orthorhombic AuRh2Sc6 in Immm by r2SCAN → volume 20.3 Å³/atom
monoclinic Sn2Ag2Ba in C2/m by r2SCAN → field gradient Vzz (Sn) 9.38 ×10²¹ V/m², field gradient's asymmetry (Sn) 0.00
orthorhombic VCuCs2Se4 in Fddd by r2SCAN → r2SCAN gap without the coupling 1.21 eV
V9O17 in P1 by HSE06 → computed least direct gap 1.01 eV
hexagonal Al9NiSr in P6_3/mmc by r2SCAN → unscreened plasma energy of free electrons 4.58 eV, least unscreened plasma energy over polarisations 4.40 eV, lowest plasmon 14.87 eV, plasmonic quality −ε1/ε2 at 633 nm 0.29, sunlight absorbed by an opaque piece 30 %, daylight through a 10 nm film 11 %
tetragonal Pd2SrAs2 in I4/mmm by r2SCAN → field gradient Vzz (Sr) -1.18 ×10²¹ V/m², field gradient's asymmetry (Sr) 0.00, quadrupole coupling size (Sr) 8.73 MHz, highest NQR line (Sr) 1.45 MHz, field gradient Vzz (As) 13.9 ×10²¹ V/m², field gradient's asymmetry (As) 0.00
orthorhombic CrFeCa2O5 in Pnma by r2SCAN+U → electrons per atom (filled shells, Fe 3d) 5.8, band centre from the valence band top (filled shells, Fe 3d) -6.26 eV, electrons per atom (filled shells, Cr 3d) 4.1, band centre from the valence band top (filled shells, Cr 3d) -2.54 eV, electrons per atom (filled shells, O 2p) 5.2, band centre from the valence band top (filled shells, O 2p) -3.42 eV
orthorhombic BaSi in Cmcm by r2SCAN → energy of formation -0.52 eV/atom
orthorhombic Ni2MgAs in Cmcm by r2SCAN → interband ε2 (0.5 eV) 34, interband ε2 (0.75 eV) 25, interband ε2 (1 eV) 27, interband ε2 (1.25 eV) 28, interband ε2 (1.5 eV) 21, interband ε2 (2 eV) 15
TiTa2Nb5 in I4/mmm by r2SCAN → elastic constant (C11) 205 GPa, elastic constant (C12) 151 GPa, elastic constant (C13) 134 GPa, elastic constant (C33) 224 GPa, elastic constant (C44) 26.6 GPa, elastic constant (C66) 46.5 GPa
hexagonal Sn2Ni3Ba in P6_3/mmc by r2SCAN → electrons per atom (filled shells, Sn 5p) 3.3, band centre from the Fermi level (filled shells, Sn 5p) -2.83 eV
Li2LaIrH8 in P-3 by r2SCAN → computed least direct gap 3.08 eV, computed band gap with spin-orbit coupling 2.54 eV
tetragonal Ir4NbCa2Ge3 in P-4m2 by r2SCAN → resistivity times mean free path along worst axis 78.3 ×10⁻¹⁶ Ω m²
BaAu3Ge in P4/nmm by r2SCAN (remark: metallic, and in good metals electrons carry most of the heat) → bulk over shear modulus 3.27, longitudinal sound speed 3.02 km/s, transverse sound speed 1.41 km/s, mean sound speed 1.59 km/s, Debye temperature 165 K, minimum lattice thermal conductivity 0.40 W/(m K)
Cu2CoSnSe4 in I-42m by r2SCAN → net moment 0.00 μB/atom
orthorhombic CdBiNaO4 in Imma by r2SCAN → volume 15.1 Å³/atom
Mo2SbSe2 in P21/m by r2SCAN → unscreened plasma energy of free electrons 2.48 eV, least unscreened plasma energy over polarisations 1.19 eV, lowest plasmon 21.05 eV, sunlight absorbed by an opaque piece 57 %, daylight through a 10 nm film 28 %, width of hyperbolic range 0.14 eV
triclinic Pt7Ni5 in P-1 by r2SCAN → computed band gap with spin-orbit coupling 0.00 eV
monoclinic PbCaI4 in C2/m by HSE06 → computed least direct gap 3.55 eV, computed band gap with spin-orbit coupling 2.68 eV, computed least direct gap with spin-orbit coupling 2.78 eV
triclinic C11H15ClN2O3S in P-1 by r2SCAN+rVV10 → computed band gap 3.67 eV
triclinic V4O5F7 in P1 by r2SCAN+U → volume 12.3 Å³/atom
orthorhombic K2BaCuN6O12 in Fmmm by r2SCAN+U → volume 14.5 Å³/atom; vs expt.: volume = 14.61 Å³/atom (diffraction)
Tl2BaZnF6 in R-3 by r2SCAN shifted to the HSE06 gap → onset of direct absorption at 1 per μm 5.52 eV, computed onset above band gap 0.21 eV, onset of direct absorption at 10 per μm 5.63 eV, direct absorption at 589 nm 0.00 per μm, efficiency of an ideal solar cell 0.5 μm thick by direct absorption 0.0 %
Ag8Se6S in Pm-3 by r2SCAN+rVV10 → field gradient Vzz (Ag) 0.43 ×10²¹ V/m², field gradient's asymmetry (Ag) 0.00, field gradient Vzz (Se) 46.8 ×10²¹ V/m², field gradient's asymmetry (Se) 0.32, field gradient Vzz (S) 0.00 ×10²¹ V/m²